| Formula | Symmetry | System | Theory | Remark | Result | measured |
|---|---|---|---|---|---|---|
| SrNiSi3 | Fmm2 | - | PBEsol | - | average volume per atom 16.7 Å3/atom | - |
| MgF2 | Pa-3 | - | LDA | - | average volume per atom 9.6 Å3/atom | MgF2 (P42/mnm): volume = 10.88 Å³/atom (diffraction) |
| Hg4ZnS5 | I-4m2 | - | PBEsol | - | bulk modulus K 63 GPa | - |
| Zr2CO | R-3m | - | r²SCAN | - | product of resistivity and electron mean free path in the ab plane 9.543 10⁻¹⁶ Ω m²; bulk resistivity × MFP, c direction 30.38 10⁻¹⁶ Ω m² | - |
| ZnSc2SnN4 | I-4 | - | PBEsol | - | bulk modulus K 145 GPa | - |
| SrMgSeTe | R3m | - | r²SCAN | - | mass density 4.639 g/cc; average distance from each atom to its closest neighbor 2.964 Å; cell length a 4.314 Å; cell length c 21.22 Å; Mg-site bond length averaged over the 6 nearest neighbours 2.930 Å | - |
| Na3TaSe3S | Cm | - | SevenNet-0 (machine-learned potential) | - | enthalpy of formation -1.00 eV atom⁻¹ | - |
| Hg2Mg2Se3Te | P-4m2 | -0.8% biaxial strain in the (100) plane | PET-MAD-S 1.6 (machine-learned potential) | without LO-TO splitting | highest phonon wavenumber at q = 0 (without LO–TO splitting) 297 1/cm | - |
| δ-Al3Ni2 | P-3m1 | -3% uniaxial strain along [11-20] | MEAM (force field) | without LO-TO splitting | highest phonon wavenumber at q = 0 (without LO–TO splitting) 452 1/cm | - |
| Ga4BAs5 | I-4m2 | - | PBEsol | without LO-TO splitting | highest phonon wavenumber at q = 0 (without LO–TO splitting) 566 1/cm | - |
| Au2AsPSe8 | P1 | - | r2SCAN+D3(BJ) | - | average volume per atom 29.0 Å3/atom | - |
| Heusler TiPd2In | - | - | HSE06 | - | frequency of the lowest Γ-point optical mode (negative values denote imaginary frequencies) 76.73 1/cm | - |
| CNH6F | R3m | - | PBEsol+D3(BJ) | - | frequency of the lowest Γ-point optical mode (negative values denote imaginary frequencies) 141.8 1/cm | - |
| W2Ti2S7Se | P3m1 | - | HSE06+D3(BJ) | - | average volume per atom 17.6 Å3/atom | - |
| AlGe2Sb | I-42d | +0.8% biaxial strain parallel to (001) | PBEsol | - | frequency of the lowest Γ-point optical mode (negative values denote imaginary frequencies) 57.58 1/cm | - |
| Hf4S5Te3 | Pm | [100] axis strained uniaxially by +1.6% | SCAN | - | computed E_g 0.00 eV | - |